Within r²SCAN+rVV10, CrSBr (space group Pmmn) is found to have a ΔHf of -1.07 eV atom⁻¹. Within r²SCAN, LaAsO3(11-1) surface (space group P2_1/m) is found to have a χ (semilocal DFT) of 2.38 eV and a VBM depth below vacuum (semi-local functional) of 5.57 eV. perovskite YGaO3 (space group Pnma) (ion: Cu, by: interstitial, directions: 1) was studied in HSE06 (on a learned potential's structures, which DFT didn't relax again where its forces were small, with any size correction from that potential's own relaxations, and in HSE06's lattice), where its HSE06 migration barrier of interstitial Cu along the lowest-energy path equals 0.714 eV. Within r²SCAN+rVV10, orthorhombic Sr2Si is found to have a mass per unit volume of 3.42 g cm⁻³, a decomposition energy ΔEd (compound minus competing phases) of -37 meV/atom and a cohesive energy of 3.38 eV atom⁻¹. The (10-10) surface of Y5Ga3 (space group P63/mcm) was studied in r²SCAN, where its surface energy equals 1.14 J/m^2. NaInSi2O6 (space group C2/c) was studied in r²SCAN, where its bulk elastic modulus equals 110 GPa. In the lab, it shows a bulk modulus of 109 GPa (single crystal, single-crystal X-ray diffraction in a diamond anvil cell to 7.83 GPa). AcHf4N6(130) surface (space group Cmcm) was studied in r²SCAN, where its surface energy equals 1.31 J/m^2. CaIrSi2(110) surface (space group Cmcm) was studied in r²SCAN, where its work function φ equals 3.02 eV. BaCa2Al2Si2 (space group Immm) was studied in r²SCAN, where its V/N equals 26.9 Å³ per atom. LaSc7In24S48 (space group R3) was studied in r²SCANh, where its ΔHf equals -1.12 eV atom⁻¹. Within NEVPT2, Mg2Cd2TeSe3 (space group C2) is found to have a Co(II) ⁴T1(F) d–d band energy of 0.673 eV and a Co²⁺ ⁴T_1(P) band position of 2.27 eV. BaCuSe2 (space group P21/c) was studied in HSEsol, where its net magnetic moment μ equals 0.00 Bohr magnetons per atom. Within r²SCAN+rVV10, Na2CN2 (space group C2/m) is found to have a smallest splitting between the lowest and next conduction bands near the conduction band minimum of 2.86 eV, a minimum directional electron effective mass of 0.60 m0, an electron effective mass in the heaviest direction of 0.93 m0, an energy of the lowest opposite-spin conduction state above the conduction band minimum of 0.00 eV, an energy separation to the next conduction band at the CBM of 2.97 eV and a minimum splitting between the top two valence bands near the VBM of 0.12 eV. Ba16PrAg8Sc7O32 (space group I4/mmm) was studied in r²SCAN (remark: 4f moments left out), where its net magnetic moment μ equals 0.00 Bohr magnetons per atom. HfTiCu (space group P4/nmm) was studied in r²SCAN, where its Wulff shape elongation equals 1, its flatness of the equilibrium crystal habit equals 1.087, its relative area of the most exposed facet family in the Wulff construction equals 41 %, its weighted surface energy of the Wulff shape equals 2.07 J/m^2, its formation energy E_f of 5 nm NPs equals 0.148 eV atom⁻¹ and its particle sphericity from the Wulff construction equals 0.96. Within r²SCAN, NiGaSn (space group F-43m) is found to have a V/N of 17.2 Å³ per atom.